| formula | space group | case | functional | result | lab value |
|---|---|---|---|---|---|
| tetragonal Ca1 Fe2 P2 | No. 139 | - | GGA-PBEsol | average volume per atom 13.9 Å³/atom | volume 14.84 Å³/atom (diffraction) |
| monoclinic S4 Se2 Sn3 | No. 12 | C2/m ordered phase, 50% dissimilar pairs | PBE+D3(BJ) | formation energy -0.49 eV/atom | - |
| trigonal ordered In0.5Ga0.5As | No. 156 | (10-10) in-plane biaxial strain of -3%, no out-of-plane cell relaxation | GGA-PBE | softest optical mode frequency at q = 0 (negative if unstable) 35.92 cm-1 | - |
| CsPbSnBr5 | Fmmm | on the lattice of CsPbSnCl5 | GGA-PBEsol | theoretical lowest direct bandgap 2.672 eV | - |
| hexagonal B2 In1 N3 | No. 193 | - | r2SCAN+rVV10 | me* 0.81 m_e | - |
| orthorhombic Ga7 Ni3 Pr2 Si2 | No. 63 | - | GGA-PBE | formation energy -0.41 eV/atom | - |
| rhombohedral ordered InP0.5As0.25Sb0.25 | No. 160 | (0001) in-plane biaxial strain of -0.8% | GFN1-xTB (tight binding) | average volume per atom 28.4 Å³/atom | - |
| Sr5V4O15 | P-3m1 | - | PBE+U | formation energy -2.88 eV/atom | - |